Simulation summary

orthorhombic CaCdSn2O6 (Imm2); DFT-r2SCAN; average volume per atom: 12.4 Å^3/atom
Pd5Sn (R32); DFT-PBEsol; average volume per atom: 15.3 Å^3/atom
rhombohedral Na2LaTlI6 (R3), at 3 GPa; vdW-DF; average volume per atom: 39.3 Å^3/atom
monoclinic Sr3Al2As4 (C2/c); DFT-PBEsol; average volume per atom: 26.3 Å^3/atom
cubic NbNi2Sn (Fm-3m); DFT-PBEsol; average volume per atom: 14.3 Å^3/atom [experiment: volume 14.74 Å³/atom (diffraction)]
trigonal NbReSeTe3 (P3m1); rVV10; average volume per atom: 25.9 Å^3/atom
Mn3Sn (Fm-3m); DFT-HSE06 (remark: not the ground state); average volume per atom: 18.1 Å^3/atom [experiment: Mn3Sn (P63/mmc): volume 15.77 Å³/atom (diffraction)]
trigonal TiNb2RuN4 (P-3m1); SevenNet-0 (machine-learned potential); average volume per atom: 10.6 Å^3/atom
NiSn (P63/mmc), -1.5% uniaxial strain along [0001]; OFR2; average volume per atom: 16.7 Å^3/atom [experiment: unstrained NiSn (P63/mmc): volume 18.18 Å³/atom (diffraction)]
tetragonal Ca3SnSe4 (P4/mmm), -2.4% biaxial strain in the (001) plane; rVV10; average volume per atom: 25.7 Å^3/atom
orthorhombic LaAgHgGa2 (F222); MACE-MPA-0 (machine-learned potential); average volume per atom: 22.3 Å^3/atom
tetragonal Ba2SeH2 (I4/mmm), -1% biaxial strain in the (100) plane; DFT-PBEsol; average volume per atom: 22.8 Å^3/atom
monoclinic InAl2GaBAs5 (Cm); DFT-HSE06; average volume per atom: 21.8 Å^3/atom
orthorhombic Pd6CuAu2Zn3 (Cmmm); DFT-PBEsol; average volume per atom: 14.3 Å^3/atom
Cd5Ag (P4/mmm); DFT-r2SCAN; average volume per atom: 20.6 Å^3/atom
rhombohedral TaWMoC3 (R3); PET-OMAD-S (machine-learned potential); average volume per atom: 10.6 Å^3/atom
orthorhombic YZrIr2Al (F222); DFT-HSE06; average volume per atom: 19.8 Å^3/atom
orthorhombic In5As2Sb3 (Imm2), -1.5% biaxial strain in the (001) plane; DFT (LDA); average volume per atom: 31.0 Å^3/atom
monoclinic Ag6In (C2/m); vdW-DF2; average volume per atom: 21.0 Å^3/atom
ScAgSSe (R-3m); N12; average volume per atom: 20.3 Å^3/atom
monoclinic HfZrS2Te2 (Cm); rVV10; average volume per atom: 27.5 Å^3/atom
tetragonal MgCoGe (P4/nmm), +1.5% biaxial strain in the (001) plane; r2SCAN+rVV10; average volume per atom: 15.3 Å^3/atom
orthorhombic TaTiMo2 (Cmmm); DFT-r2SCAN; average volume per atom: 16.3 Å^3/atom
SrGeF6 (Fm-3m), +2.4% biaxial strain in the (111) plane; DFT-HSE06; average volume per atom: 18.9 Å^3/atom
InAlGa2O6 (Cm); rMS-RPBEl; average volume per atom: 11.4 Å^3/atom
tetragonal PdIn3Zn4 (P4/mmm); r2SCAN+D3(BJ)-ATM+SOC; average volume per atom: 18.2 Å^3/atom
tetragonal Rh3Pd (I4/mmm); rSCAN; average volume per atom: 14.1 Å^3/atom
orthorhombic Mg3CdSe4 (Cmmm); DFT-HSE06; average volume per atom: 21.1 Å^3/atom
Al3PAsSb (P3m1); PBE0; average volume per atom: 24.0 Å^3/atom
tetragonal ScAu4 (I4/m), +2.4% uniaxial strain along [110]; SG4; average volume per atom: 17.3 Å^3/atom
TiCo2Pt (P4/mmm), -1.5% biaxial strain in the (001) plane; DFT-r2SCAN (remark: doubtful); average volume per atom: 12.7 Å^3/atom
pyrite-type SiO2, at 6 GPa; PET-OMAD-S (machine-learned potential); average volume per atom: 7.2 Å^3/atom [experiment: SiO2 (P3121) at ambient pressure: volume 12.58 Å³/atom (diffraction)]